First-principles data

compound & space group & case & method & remark & result & measured \\
\hline
YBiSc8Ga2N12 & C2/m & - & LDA & - & density of electronic states g(E) within roughly 0.4 eV on either side of the Fermi level 0.124 states/eV per atom & - \\
cubic MgSc$_{2}$O$_{4}$ & Fd$\bar{3}$m, cubic & - & r²SCAN & - & average electron effective mass 0.90 m_0 & - \\
diamond-cubic germanium & Fd$\bar{3}$m, cubic & - & PBEsol+SOC & - & cell volume per atom 23 Å³ per atom & volume 22.63 Å³/atom (diffraction) \\
tetragonal FePtNi$_{6}$ & P4/mmm, tetragonal & - & PBEsol & - & cell volume per atom 11 Å³ per atom & - \\
tetragonal MnFeCo$_{6}$ & P4/mmm, tetragonal & - & vdW-DF-cx & doubtful & net spin moment 0.9 μ_B/atom & - \\
SiS2-type beryllium diiodide & - & +0.8% [001] uniaxial strain & PBE+D3(BJ) & - & cell volume per atom 34 Å³ per atom & unstrained BeI2 (Ibam): volume 34.29 Å³/atom (diffraction) \\
CaSrMn2O6 & P4/mmm & - & LAK & not the ground state & maximum local spin moment 2.834 Bohr magnetons & - \\
tetragonal carbon dioxide (CO$_{2}$) & P4$_{2}$/mnm, tetragonal & - & PBE & doubtful: it includes the strain energy of another functional's geometry & ΔE$_{f}$ 0.2 eV atom⁻¹ & - \\
monoclinic Ge$_{3}$Si$_{3}$N$_{8}$ & C2, monoclinic & +3.6% [100] uniaxial strain, lateral dimensions fixed & HSE06@PBE & - & calculated band gap 3.7 eV & - \\
cubic La$_{4}$Rh$_{3}$ & I$\bar{4}$3d, cubic & - & r²SCAN & - & density of electronic states g(E) within roughly 0.4 eV on either side of the Fermi level 0.549 states/eV per atom & - \\
WMoSe4 & P-6m2 & +2.4% biaxial strain in the (0001) plane & LDA & - & softest optical mode frequency at q = 0 (negative if unstable) 25.85 cm-1 & - \\
ThNi5 & P6/mmm & +1.5% biaxial strain in the (0001) plane, other dimensions held & PBEsol & - & density of electronic states g(E) within roughly 0.2 eV on either side of the Fermi level 1.084 states/eV per atom; spin polarization around the Fermi energy -25.61 %; maximum local spin moment 0.271 Bohr magnetons; E$_{strain}$ 7.683 meV/atom; average of the two in-plane principal stresses (tension taken as positive) 5.822 GPa & - \\
orthorhombic Mo$_{3}$Fe$_{3}$Sn$_{2}$ & Amm2, orthorhombic & -1.2% [001] uniaxial strain & MACE-MPA-0 (machine-learned potential) & - & cell volume per atom 16 Å³ per atom & - \\
MoN & P63/mmc & +0.8% biaxial strain in the (0001) plane & PBEsol & - & cell volume per atom 10 Å³ per atom & unstrained MoN (P63mc): volume 10.01 Å³/atom (diffraction) \\
tetragonal Mg$_{3}$ZnO$_{4}$ & P4/mmm, tetragonal & -2.4% [001] uniaxial strain & PBE & - & lattice parameter a 3.045 Å; lattice parameter c 8.333 Å; density 4.349 g/cm3; nearest-neighbor distance averaged over all atoms 2.076 Å; min. O–1NN distance 2.059 Å; longest center-to-vertex distance in the O coordination polyhedron 2.153 Å & - \\
rhombohedral CdZnS$_{2}$ & R3m, rhombohedral & -2.4% [0001] uniaxial strain & r²SCAN & - & average transverse strain 0.776 % & - \\
1T-titanium(IV) telluride & P$\bar{3}$m1, trigonal & - & PBE+D3(BJ) & - & density of electronic states g(E) within roughly 0.2 eV on either side of the Fermi level 0.470 states/eV per atom; ⟨v$_{F}$⟩ 4.610 10⁵ m/s; isotropically averaged Drude plasma energy 3.506 eV; basal-plane Drude plasma energy ħω_p 3.965 eV; Drude plasma frequency for light polarized along c 2.329 eV; orientationally averaged ρλ figure of merit 20.42 10⁻¹⁶ Ω m² & - \\
hexagonal YNbSe$_{2}$Te$_{2}$ & P$\bar{6}$m2, hexagonal & - & vdW-DF & - & density of electronic states g(E) within roughly 0.2 eV on either side of the Fermi level 0.972 states/eV per atom & - \\
hexagonal PbZnTe$_{2}$ & P6$_{3}$mc, hexagonal & - & rVV10 & - & elastic stiffness constant C$_{13}$ 18.16 GPa; elastic stiffness constant C$_{33}$ 59.11 GPa; elastic stiffness constant C$_{44}$ 8.02 GPa; isotropic Poisson ratio (VRH) 0.336 & - \\
hexagonal InGaS$_{2}$ & P$\bar{6}$m2, hexagonal & - & HSE06@PBE & - & calculated minimum direct energy gap 1.819 eV & - \\
trigonal HfPt$_{2}$Se$_{6}$ & P$\bar{3}$m1, trigonal & - & LDA & doubtful: it includes the strain energy of another functional's geometry & ΔE$_{f}$ -0.7 eV atom⁻¹ & - \\
ZrSi2GeO8 & P-1 & - & rigid-ion Morse (force field) & - & bulk modulus B$_{0}$ 284 GPa & - \\
SrCu2Sb2 & P4/nmm & +0.5% biaxial strain in the (001) plane & rev-vdW-DF2 & - & cell volume per atom 23 Å³ per atom & - \\
B6N5P & P-62m & - & GFN1-xTB (tight binding) & - & cell volume per atom 10 Å³ per atom & - \\